Calculated properties

Zr2TiHfO8 (space group P-42m), -3% [001] uniaxial strain, lateral dimensions fixed by PET-OMAD-S (machine-learned potential) → elastic strain energy 12.28 meV per atom, σ (uniaxial, tension positive) -12.86 GPa
InTe, sheet, in-plane strain: +1%, biaxial by GLLB-SC → harmonic average of the effective mass of holes over crystal directions 2.285 m₀
H4NF (space group P63mc) by PBEsol → a-axis lattice constant 4.399 Å, c 7.146 Å, ρ 1.027 g/cm³, avg. NN distance rNN 1.153 Å [experimental value: a = 4.436, c = 7.158 Å (diffraction), density 1.015 g/cm³ (solid, printed as specific gravity)]
cubic spinel In2ZnO4, +1.2% [001] uniaxial strain by PBE → volume 13.3 A^3/atom
SnHfO4 (space group R-3m) by HSE06@PBE → calculated bandgap 3.80 eV
CsCl-type AlIr by PBE → average vF 4.363 10⁵ m/s, direction-averaged ωp 4.363 eV, bulk resistivity × MFP, directional mean 23.00 10⁻¹⁶ Ω m²
ZnSiO3 (space group Imm2), biaxial ε∥ = +2.4%, (100) plane by PBEsol → CBM effective mass 0.31 m₀
wurtzite ZnSe (space group P63mc) by PBEsol → polycrystalline shear modulus in the Voigt-Reuss-Hill approximation 28.05 GPa, polycrystalline Young's modulus (Hill) 73.50 GPa, C11 104.8 GPa, C12 49.70 GPa, C13 37.33 GPa [experimental value: ZnSe (F-43m): shear modulus 29.1 GPa, Young's modulus 69 GPa]
Sn3In (space group Fm-3m) by PET-MAD-S 1.6 (machine-learned potential) → enthalpy of formation 0.18 eV atom⁻¹
MnRb2Te2 (space group Ibam), -2.25% (001) biaxial strain, out-of-plane dimension fixed by PET-OMat-S (machine-learned potential) → elastic strain energy 5.049 meV per atom, mean in-plane normal stress in the tension-positive convention -0.946 GPa
WSb2 (space group Pnnm) by TPSS (remark: doubtful: it includes the strain energy of another functional's geometry) → enthalpy of formation 0.40 eV atom⁻¹
RhRu (space group R-3m) by LDA → total density of states (TDOS) at EF 1.033 states/eV per atom, average vF 6.333 10⁵ m/s